Calculations on Zr2Ru3Sn in #164 with DFT-HSE06 yield a volume per atom of 16.7 Å3/atom.
Calculations on zinc-blende CdTe in #216 (-1.6% uniaxial strain along [110]) with MS2 yield a volume per atom of 34.4 Å3/atom. Experiment gives unstrained CdTe (F-43m) a volume of 34.01 Å³/atom (diffraction).
Calculations on HfZrZn in #194 with r2SCAN+rVV10 yield a volume per atom of 19.4 Å3/atom.
With DFT-r2SCAN, we obtain for YTiHfIr2 in I-4m2 a volume per atom of 20.5 Å3/atom.
Calculations on NaLiTa2S4 in #164 (-0.5% biaxial strain in the (0001) plane) with DFT-HSE06 yield a volume per atom of 16.4 Å3/atom.
Calculations on NbRuSi in #187 (+2% biaxial strain in the (10-10) plane) with rev-vdW-DF2 yield a volume per atom of 15.4 Å3/atom.
With DFT-r2SCAN, we obtain for MgLa2SiO6 in I4/m (-1.2% biaxial strain in the (001) plane) a volume per atom of 10.9 Å3/atom.
Calculations on Ta4GeSi7 in P4mm with HSE12s+SOC yield a volume per atom of 14.6 Å3/atom.
Calculations on Ni2AgGa2 in #164 with DFT (LDA) yield a volume per atom of 13.9 Å3/atom.
With PET-MAD-S 1.6 (machine-learned potential), we obtain for Hf2Nb4CN5 in P3m1 a volume per atom of 11.2 Å3/atom.
Calculations on NbWMo in P3m1 with MS-PBEl yield a volume per atom of 16.3 Å3/atom.
Calculations on YAlTe2 in #6 with DFT (LDA) yield a volume per atom of 25.0 Å3/atom.
Calculations on beta-MoB (+1.6% biaxial strain in the (001) plane) with rev-vdW-DF2 yield a volume per atom of 10.5 Å3/atom. Experiment gives unstrained MoB (I41/amd) a volume of 10.23 Å³/atom (diffraction).
With vdW-DF-C09, we obtain for Cd5SSe2Te2 in #107 a volume per atom of 24.1 Å3/atom.
With HSE12, we obtain for antiperovskite Sr3SnO (-1.6% uniaxial strain along [001]) a volume per atom of 26.8 Å3/atom.
With OFR2, we obtain for AlSnS2 in #166 a volume per atom of 20.8 Å3/atom.
Calculations on AuF in #139 with r2SCAN+rVV10 yield a volume per atom of 15.4 Å3/atom.
Calculations on TiO2 in Pna21 with PET-OMAD-S (machine-learned potential) yield a volume per atom of 24.1 Å3/atom. Experimentally, TiO2 (P42/mnm) has a volume of 10.39 Å³/atom (300 K, diffraction).
With DFT-HSE06, we obtain for Ag2Ga2STe3 in #5 a volume per atom of 28.4 Å3/atom.
With DFT-r2SCAN, we obtain for HfPd in #63 a volume per atom of 18.5 Å3/atom.
With DFT-r2SCAN, we obtain for CsRbH4N2 in Pm (+3% biaxial strain in the (001) plane) a volume per atom of 17.3 Å3/atom.
With DFT-HSE06, we obtain for Sc3Pd2Al3Si in #189 a volume per atom of 17.6 Å3/atom.
Calculations on Hf2SnSb3 in #115 with PET-OMat-S (machine-learned potential) yield a volume per atom of 24.2 Å3/atom.
With DFT-PBEsol, we obtain for LaPdGa2Al4 in #123 a volume per atom of 18.6 Å3/atom.
Calculations on wurtzite ZnO in #186 with DFT-HSE06 yield a volume per atom of 11.9 Å3/atom. When it is measured, the volume is 11.80 Å³/atom (diffraction).
With DFT-HSE06, we obtain for W3Cu2 in #139 a volume per atom of 14.3 Å3/atom.
With DFT-r2SCAN, we obtain for Sr3CaRuN4 in #1 a volume per atom of 17.6 Å3/atom.
Calculations on Heusler TiCo2Al in #225 (+1.2% biaxial strain in the (001) plane) with DFT-PBEsol yield a volume per atom of 12.1 Å3/atom.
With DFT-PBEsol, we obtain for Ag3AlGa2O6 in C2/m (+2% uniaxial strain along [001]) a volume per atom of 11.6 Å3/atom.
Calculations on V3Mo in #225 with DFT-r2SCAN yield a volume per atom of 13.8 Å3/atom.
With DFT-PBEsol, we obtain for Fr2MoAgI6 in #225 a volume per atom of 38.0 Å3/atom.
With DFT-PBEsol, we obtain for Zr5Mo2 in #139 a volume per atom of 19.8 Å3/atom.